{"compound": "orthorhombic TaSe2", "space_group": "Cmce", "system": "2D sheet, 3 layers", "experiment": "bulk TaSe2 (P63/mmc): band gap = 0 eV (a metal, no gap)", "method": "rVV10", "calculated band gap [eV]": 0.00}
{"compound": "hexagonal Ca3PtAl3Sn2 (10-10) surface", "space_group": "P-62m", "system": "18.8 Å film", "method": "HSE06", "calculated band gap [eV]": 0.00}
{"compound": "monoclinic ordered Sb2Se0.5S0.5Te2", "space_group": "Pm", "method": "HSE06+D3(BJ)", "calculated band gap [eV]": 0.26}
{"compound": "tetragonal MgY5Sc4 (101) surface", "space_group": "P4/mmm", "system": "10.2 Å film", "method": "LDA", "calculated band gap [eV]": 0.00}
{"compound": "orthorhombic CaNi2Al2", "space_group": "Fmmm", "method": "HSE06", "calculated band gap [eV]": 0.00}
{"compound": "monoclinic Ba3Cu4Sb4", "space_group": "C2/m", "method": "WC", "calculated band gap [eV]": 0.00}
{"compound": "Ba2Cu6P3", "space_group": "P-62m", "system": "(10-10) surface, 13.3 Å film", "method": "HSE06", "calculated band gap [eV]": 0.00}
{"compound": "orthorhombic FeCo6Ni2", "space_group": "Immm", "method": "GGA-PBEsol", "calculated band gap [eV]": 0.00}
{"compound": "monoclinic Pb2HgO2Cl2", "space_group": "C2/m", "method": "r²SCAN", "calculated band gap [eV]": 2.68}
{"compound": "Ti6CN2O3", "space_group": "C2/m", "method": "HSE06", "calculated band gap [eV]": 0.00}
{"compound": "orthorhombic VO2", "space_group": "Pbca", "experiment": "VO2 (P21/c): band gap = 0.7 eV (300 K)", "method": "GGA-PBEsol", "calculated band gap [eV]": 0.00}
{"compound": "In3Ga3P2As4", "space_group": "C222", "method": "evGW0@r2SCAN", "calculated band gap [eV]": 1.04}